First-principles data

CaYCo10 (P6/mmm) / r2SCAN / cell volume per atom 13.9 Å³/atom
Na2CoO3 (Fddd) / r2SCAN / cell volume per atom 9.9 Å³/atom
Na2O6Si2Zn (No. 43) / r2SCAN / cell volume per atom 12.8 Å³/atom; vs experiment: volume = 12.87 Å³/atom (diffraction)
Be2Pt (No. 70) / r2SCAN / cell volume per atom 10.4 Å³/atom
La3O6Y (No. 156) / r2SCAN / cell volume per atom 15.7 Å³/atom
CsGaS2-mC16 / PBE / cell volume per atom 33.1 Å³/atom; vs experiment: volume = 30.83 Å³/atom (diffraction)
Al3C3Cr4Y2 (No. 12) / r2SCAN / cell volume per atom 13.8 Å³/atom
BiRhTh (No. 216) / r²SCAN+rVV10 / cell volume per atom 25.8 Å³/atom
germanium disulfide (No. 122) / r2SCAN / cell volume per atom 24.2 Å³/atom; vs experiment: volume = 22.88 Å³/atom (diffraction)
Cs2Cu2Te4Zr (No. 132), nonmagnetic calculation / PBE / cell volume per atom 34.9 Å³/atom
Bi2Br7Cs (No. 84) / HSEsol / cell volume per atom 43.9 Å³/atom
AuLiO2Zn (No. 160) / r²SCAN+rVV10 / cell volume per atom 12.3 Å³/atom
CrCs2MoS4 (No. 5) / r2SCAN / cell volume per atom 31.2 Å³/atom
FeMnSe2 (No. 72) / r2SCAN / cell volume per atom 23.8 Å³/atom
Mg2CuAlGe2 (P-4m2) / PBE / cell volume per atom 17.9 Å³/atom
BrLiO2Pb2 (No. 8) / r²SCAN+rVV10 / cell volume per atom 21.3 Å³/atom
Nb2PbS2 (No. 164) / PBE / cell volume per atom 21.5 Å³/atom
CuFeO4Sr2 (No. 69) / PBE / cell volume per atom 14.2 Å³/atom
MgO3V (No. 2) / PBE / cell volume per atom 10.2 Å³/atom; vs experiment: MgO3V (Cmmm): volume = 13.88 Å³/atom (diffraction)
CuFeO6Sr2 (No. 225) / r²SCAN+U / cell volume per atom 11.3 Å³/atom
Ba2KO10Ta3 (No. 107) / r2SCAN / cell volume per atom 15.0 Å³/atom
BBeCo (No. 43) / r2SCAN / cell volume per atom 7.4 Å³/atom
HoSiTi (No. 129), nonmagnetic calculation / r2SCAN / cell volume per atom 20.2 Å³/atom
GaGeTi (No. 141), nonmagnetic calculation / r2SCAN / cell volume per atom 15.8 Å³/atom
ThCr2Si2-type Ir2LuSi2 / r2SCAN / cell volume per atom 16.0 Å³/atom
LaYB2N4 (R32) / r²SCAN+rVV10 / cell volume per atom 12.0 Å³/atom
Zr4V2O11 (C2/m) / PBE / cell volume per atom 13.3 Å³/atom
Cr3Li4MoO8 (No. 166) / HSE06 / cell volume per atom 9.0 Å³/atom
Cu2S4SnTl2 (No. 21) / HSEsol / cell volume per atom 22.7 Å³/atom; vs experiment: Cu2S4SnTl2 (Ibam): volume = 22.58 Å³/atom (175 K, diffraction)
AsLiMn2O6 (No. 146) / r2SCAN / cell volume per atom 9.8 Å³/atom
Ba3Cu2Ge6Mg4 (No. 139) / r2SCAN / cell volume per atom 23.1 Å³/atom
VIrSi (F-43m) / r2SCAN / cell volume per atom 15.5 Å³/atom